Formula	Space group	System	Theory	Remark	Result	experiment
Al$_{7}$Ni	Fm$\bar{3}$m	neutral aluminum monovacancy (next to 10 Al and 2 Ni), 64-atom cell	BEEF-vdW	doubtful	DOS within ~0.4 eV of E$_{F}$ 0.467 states/eV per atom	-
Tl$_{4}$HgS$_{2}$(100) surface	P$\bar{1}$	15.5 Å film	HISS+SOC	doubtful: it includes the strain energy of another functional's geometry	surface energy 0.2 J/m²	-
Zr$_{3}$MgN	Pm$\bar{3}$m	-	r²SCAN	-	DOS within ~0.4 eV of E$_{F}$ 0.533 states/eV per atom	-
La$_{2}$Mg$_{3}$Ba	P4/mmm	-	BLYP	-	DOS within ~0.2 eV of E$_{F}$ 0.978 states/eV per atom	-
MnAgO$_{2}$(010) surface	C2/m	8.6 Å film	r²SCAN	not the ground state	ionization potential 4.2 eV	-
RhWNb$_{14}$	Cmmm	neutral niobium monovacancy (site 2 of 6), 32-atom cell	r²SCAN	-	avg. 1NN radial relaxation around the defect (+ outward, − inward) -0.050 Å; largest displacement of a host atom 0.057 Å	-
In$_{5}$Ti$_{2}$Zr(100) surface	I4/mmm	10.6 Å film	HSEsol	doubtful: it includes the strain energy of another functional's geometry	surface energy 1.5 J/m²	-
Ga$_{2}$Al$_{16}$Rh$_{15}$Ir$_{3}$	C2/m	close pair	PBEsol	-	DOS within ~0.4 eV of E$_{F}$ 0.355 states/eV per atom; defect–defect interaction energy (negative if attractive) 0.002 eV	-
Mn$_{2}$RaO$_{3}$	C2/m	iron atom occupying a manganese lattice site, 1 in 12	HSE06	doubtful	calculated largest gap near E$_{F}$ 2.097 eV	-
Cu8Sn	I4/mmm	(001) surface, 3.7 Å film	HSE06	-	calculated E$_{g}$ 0.0 eV	-
Zn$_{2}$Ni$_{2}$Ge	-	(10$\bar{1}$0) thin film, about 14 Å thick (on the ordered crystal's own axes), with Pd for the outermost Ni	PBEsol	-	mean NN distance 2.399 Å; thickness t measured between outermost atomic centres 12.77 Å; nearest-neighbour separation between a substitutional atom and the host film 2.391 Å	-
Co$_{2}$USi$_{2}$	Fmmm	neutral cobalt monovacancy, 30-atom cell, from the pure elements	LDA	doubtful	formation enthalpy 1.4 eV	-
Ti2InGa	P4/mmm	-	PBEsol+DMFT	-	largest local d moment surviving at long times in the paramagnet 0.276 μB; largest instantaneous d-electron local moment 1.653 μB; effective mass enhancement 1.306	-
CrAuTe$_{2}$(11$\bar{2}$0) surface	R$\bar{3}$m	5.9 Å film	PBEsol	-	work function 4.9 eV	-
Ga$_{2}$In$_{2}$AsSb$_{3}$	Amm2	neutral antisite arsenic on the antimony sublattice (site 1 of 2), 32-atom cell, from the pure elements	HSE06	doubtful: it includes the strain energy of another functional's geometry	formation enthalpy -0.3 eV	-
MnCa$_{2}$I$_{6}$	-	2D sheet	HSE12s	-	calculated largest gap near E$_{F}$ 4.708 eV; calculated electronic gap between occupied and empty levels 4.708 eV; largest local magnetic moment (spin contribution) 4.619 μB	-
Pd5Sn	C2/m	(100) surface, 12.4 Å film	PBEsol	-	DOS within ~0.2 eV of E$_{F}$ 0.864 states/eV per atom	-
Ga$_{3}$NiSr	I4mm	silicon atom occupying a gallium lattice site (6-fold site), 6.67% Si	r²SCAN	-	DOS within ~0.4 eV of E$_{F}$ 0.459 states/eV per atom	-
HgPb$_{5}$Te$_{6}$	C2/m	selenium atom occupying a tellurium lattice site (site 1 of 2), 1 in 24	GAM	doubtful: it includes the strain energy of another functional's geometry	substitution energy E$_{sub}$ -0.4 eV	-
BiKO$_{2}$(100) surface	C2/c	15.9 Å film	TPSS	-	CBM depth below vacuum 3.1 eV	-
GaAlB2P4	Cm	-	r²SCAN	-	hole eff. mass (directional harmonic avg.) 0.290 mₑ	-
Ga$_{2}$Ni$_{2}$LaMg	P$\bar{3}$m1	-	PET-OMat-S (machine-learned potential)	-	mean atomic volume 18 Å³ per atom	-
SnW$_{2}$TaS$_{8}$	Cm	2D sheet, 1 layer	r2SCAN+SOC	-	calculated E$_{g}$ 0.0 eV	-
TaSc$_{2}$Ba$_{3}$O$_{9}$	P$\bar{3}$m1	neutral antisite scandium on the barium sublattice (site 1 of 2), 30-atom cell	PBEsol	-	DOS within ~0.4 eV of E$_{F}$ 0.447 states/eV per atom	-
CaSr$_{2}$I$_{6}$	-	neutral calcium monovacancy in a sheet, 45-atom cell	HISS	-	CBM depth below vacuum 5.6 eV	-
Y$_{2}$TeSe(11$\bar{2}$0) surface	P6$_{3}$/mmc	4.1 Å film	r²SCAN	-	DOS within ~0.2 eV of E$_{F}$ 0.704 states/eV per atom	-
Fe3GeTe2	P63/mmc	-	r2SCAN+D3(BJ)	-	unit-cell edge length a 4.034 Å; lattice constant c 16.54 Å; mass density 7.060 g/cm^3; mean NN distance 2.455 Å; mean interlayer spacing ⟨d⟩ 8.269 Å	a = 3.991, c = 16.336 Å (single crystal, 295 K, single-crystal X-ray diffraction), density = 7.3 g/cm³ (hexagonal, calculated from X-ray cell)
hcp gold(11$\bar{2}$0) surface	-	5.7 Å film	r²SCAN	-	surface energy 1.0 J/m²	Au (fcc, Fm-3m): mean surface energy = 1.4 J/m²
Bi$_{2}$NdLi$_{3}$(10$\bar{1}$0) surface	P$\bar{3}$m1	8.1 Å film	PBEsol	-	magnetization M 0.5 μB per atom	-
Au$_{4}$PtSc$_{5}$	P4/mmm	-	vdW-DF-cx	doubtful: it includes the strain energy of another functional's geometry	formation energy from the elements -0.9 eV/atom	-
Sc3FeRu2Si3	Amm2	-	WC	doubtful: it includes the strain energy of another functional's geometry	alloy formation enthalpy from the P$\bar{6}$2m parent compounds ScRuSi and ScFeSi 0.028 meV per atom	-
WSi$_{4}$C$_{5}$	R3m	vanadium atom occupying a tungsten lattice site, 1 in 4	mBEEF	-	DOS within ~0.4 eV of E$_{F}$ 0.201 states/eV per atom	-